Ag2S (C2/m) by HSE06+D3(BJ) -> volume per atom 18.7 A^3/atom; vs experimental value: Ag2S (P21/c): volume = 18.93 Å³/atom (diffraction)
CdCu2GeSeTe3 (Cm), (001) plane strained biaxially by -1.5% by SG4 -> volume per atom 26.2 A^3/atom
ZnAu2LaGe (I-4m2) by DFT-PBEsol -> volume per atom 20.5 A^3/atom
Mo4ZrNb (F-43m) by MACE-MPA-0 (machine-learned potential) -> volume per atom 17.6 A^3/atom
Na2HgSiS4 (I-42m) by DFT-r2SCAN -> volume per atom 24.3 A^3/atom
AlCa (P6_3/mmc) by BEEF-vdW -> volume per atom 31.1 A^3/atom
Zn2CdBe3Se6 (P3m1) by r2SCAN+D3(BJ)-ATM -> volume per atom 20.6 A^3/atom
Nb3B4 (Immm), (100) plane strained biaxially by -1.6% by DFT-PBEsol -> volume per atom 10.0 A^3/atom; vs experimental value: unstrained Nb3B4 (Immm): volume = 10.97 Å³/atom (diffraction)
Ba2HFI2 (P-4m2), +0.8% [110] uniaxial strain by PET-MAD-S 1.6 (machine-learned potential) -> volume per atom 29.1 A^3/atom
Li2K2SeTe (P4mm), -2.4% [110] uniaxial strain by r2SCAN+D3(BJ) -> volume per atom 26.0 A^3/atom
AgMgCl3 (P-31m) by DFT-r2SCAN -> volume per atom 23.2 A^3/atom
Cu2TiSTe2 (C2/m) by DFT-r2SCAN -> volume per atom 21.9 A^3/atom